Calculated properties

With MS0, we obtain for CdInGaGeN4 [I-4] (-3% uniaxial strain along [100]) an electron band mass of 0.09 m0. Calculations on Cs2LaO6Ru [Fm-3m] with DFT (PBEsol) yield a cell volume per atom of 16 Å³/atom. Calculations on C6H3I3 [C2/c] with rVV10 yield a harmonic mean of the directional hole effective masses of 1.148 m0. With DFT (PBEsol), we obtain for lonsdaleite elemental silicon (-2.4% biaxial strain in the (11-20) plane) a cell volume per atom of 19 Å³/atom. As measured, unstrained Si (Fd-3m) has a volume of 20.02 Å³/atom (diffraction).